Simulation summary

Task: estimate the r²SCAN+D3(BJ) result for C4H6N4O4 [R-3].
Answer: average volume per atom 9.0 Å³/atom
Experiment gives it a volume of 9.41 Å³/atom (293 K, diffraction).

Q: What does HSE06 give for Ba3Sr3Ir3Al2Ga [Cm, no. 8] (-0.8% strain applied along the [010] axis)?
A: The average volume per atom is 35.0 Å³/atom.

Q: What does PBEsol give for W6CoPtNi4 [Amm2, no. 38] ((100) biaxial strain, ε = -4.5%)?
A: The average volume per atom is 12.6 Å³/atom.

Q: What does PBEsol give for Mn3Co5 [Pmm2, no. 25] ((001) biaxial strain, ε = +4.5%) (remark: doubtful)?
A: The average volume per atom is 10.6 Å³/atom.

Q: What does SevenNet-0+D3(BJ) (machine-learned potential) give for C18H8N4O2 [C2/m, no. 12] (-2% strain applied along the [100] axis)?
A: The average volume per atom is 9.4 Å³/atom.
In the lab, unstrained C18H8N4O2 (C2/m) shows a volume of 10.04 Å³/atom (296 K, diffraction).

Task: estimate the r2SCAN result for CaZn2Si2 [I4/mmm] (remark: doubtful).
Answer: average volume per atom 17.9 Å³/atom

Task: estimate the HISS result for LuAgP2 [P4/nmm, no. 129].
Answer: average volume per atom 18.0 Å³/atom

Q: What does PBEsol+D3(BJ) give for antifluorite magnesium silicide?
A: The average volume per atom is 20.7 Å³/atom.
Experiment gives Mg2Si (Fm-3m) a volume of 21.22 Å³/atom (diffraction).

Q: What does PBEsol give for Y4InS3 [I4/mmm, no. 139]?
A: The average volume per atom is 22.5 Å³/atom.

Task: estimate the HSE12s result for Nb3Ru4In [R-3m, no. 166] ((0001) biaxial strain, ε = +1.5%).
Answer: average volume per atom 15.8 Å³/atom

Task: estimate the HSE06 result for Ta5VIrSb [Pmm2, no. 25].
Answer: average volume per atom 17.1 Å³/atom

Task: estimate the r2SCAN result for ordered Ge0.25Sn0.75Te0.25Se0.75 [Amm2, no. 38].
Answer: average volume per atom 28.0 Å³/atom

Task: estimate the PBEsol result for In4AlN4As [R3m] (+2.4% uniaxial strain along [0001]).
Answer: average volume per atom 16.5 Å³/atom

Task: estimate the r²SCAN-L result for CrB-type niobium monoboride.
Answer: average volume per atom 11.4 Å³/atom
Measurements on NbB (Cmcm) find a volume of 11.39 Å³/atom (diffraction).

Task: estimate the r²SCAN+SOC result for Zr6SiP2 [P-62m, no. 189].
Answer: average volume per atom 19.1 Å³/atom

Task: estimate the HSE06 result for PtCoO2 delafossite (-1% strain applied along the [1-100] axis).
Answer: average volume per atom 10.1 Å³/atom

Q: What does SevenNet-l3i5 (machine-learned potential) give for TaNb2N3 [Immm, no. 71]?
A: The average volume per atom is 11.0 Å³/atom.

Q: What does SOGGA give for Ni7Si [Fm-3m, no. 225]?
A: The average volume per atom is 10.3 Å³/atom.

Q: What does PET-OMat-S (machine-learned potential) give for RhSnTe [P21/c] (at 1 GPa)?
A: The average volume per atom is 22.8 Å³/atom.

Task: estimate the PBEsol result for Na2MnSnSe4 [I-4].
Answer: average volume per atom 28.1 Å³/atom

Q: What does PET-OMat-S (machine-learned potential) give for Pd2AuMg [P42/mmc, no. 131]?
A: The average volume per atom is 16.3 Å³/atom.

Task: estimate the SevenNet-0 (machine-learned potential) result for RbAgF3 [I4/mcm, no. 140].
Answer: average volume per atom 17.4 Å³/atom
When it is measured, the volume is 16.94 Å³/atom (diffraction).

Task: estimate the PET-OMAD-S (machine-learned potential) result for ZnMgSe2 [P1].
Answer: average volume per atom 24.2 Å³/atom

Task: estimate the PET-OMat-S (machine-learned potential) result for Rh4AuMg3 [P4/mmm, no. 123].
Answer: average volume per atom 15.4 Å³/atom

Task: estimate the SevenNet-0 (machine-learned potential) result for Ge5Se7 [C2/m, no. 12] (+1% strain applied along the [100] axis).
Answer: average volume per atom 25.9 Å³/atom

Q: What does PBEsol give for MoCo2Ti [I4/mmm, no. 139] (at a pressure of 5 GPa)?
A: The average volume per atom is 12.2 Å³/atom.

Q: What does rVV10 give for carbon disulfide [Pbcn, no. 60] (at a pressure of 2 GPa)?
A: The average volume per atom is 21.8 Å³/atom.

Q: What does PBEsol give for Nb3MoRu2 [P4/mmm] (+0.75% uniaxial strain along [001])?
A: The average volume per atom is 15.8 Å³/atom.

Q: What does rVV10 give for C14H4S12 [P-1, no. 2]?
A: The average volume per atom is 15.2 Å³/atom.
Experiment gives C14H4S12 (P-1) a volume of 15.67 Å³/atom (292 K, diffraction).

Q: What does LDA give for BaZnCd6 [P4/mmm] (+2% biaxial strain in the (110) plane)?
A: The average volume per atom is 24.0 Å³/atom.

Task: estimate the rVV10 result for HfTe [P4/nmm, no. 129] ((001) biaxial strain, ε = +1.2%).
Answer: average volume per atom 26.3 Å³/atom

Q: What does PBEsol give for ordered AgAlSe0.5S1.5 [C2/m, no. 12]?
A: The average volume per atom is 28.7 Å³/atom.